First-principles data

FePt(11-20) [#166], 9.4 Å thick by PET-OMat-S (machine-learned potential) -> specific surface energy 2.10 J m-2
wurtzite GaP(11-20), 3.8 Å thick by PBEsol -> EA 3.89 eV [expt.: GaP (zincblende, F-43m): electron affinity 3.8 eV (298 K)]
Sc2InN3(10-10) [#164], 8.4 Å thick by r2SCAN -> computed bandgap energy 0.37 eV
TiSi2-type TiGe2 by SevenNet-0 (machine-learned potential) -> volume 16.2 Å3/atom [expt.: volume 15.97 Å³/atom (diffraction)]
BaSrTi2O6 [#225] by PBEsol -> average ε∞ 6.572, long-wavelength refractive index n∞ averaged over polarisation directions 2.564, refractive index difference ne − no 0.000 [expt.: Ba0.5Sr0.5TiO3 (alloy, Pm-3m): electronic permittivity 5.37 (298 K, square of refractive index, film deposited at 0% OMR, refractive index squared), refractive index 2.37 (film, at 600 nm, 298 K)]
BiTaN2S [#187] by LDA -> DOS near EF (about ±0.4 eV) 0.168 states/eV per atom
GaBP2 [#156] by PBEsol -> lattice constant a 3.487 angstrom, c 5.907 angstrom, density ρ 3.804 g/cm^3, average nearest-neighbor distance ⟨dNN⟩ 2.074 angstrom, shortest interatomic distance 1.973 angstrom
ScCuSi, (10-10)-oriented slab, approximately 11 Å thick, indexed in the ordered unit cell, with Mg on the outermost Sc sites by r2SCAN+D3(BJ) -> DOS near EF (about ±0.2 eV) 0.407 states/eV per atom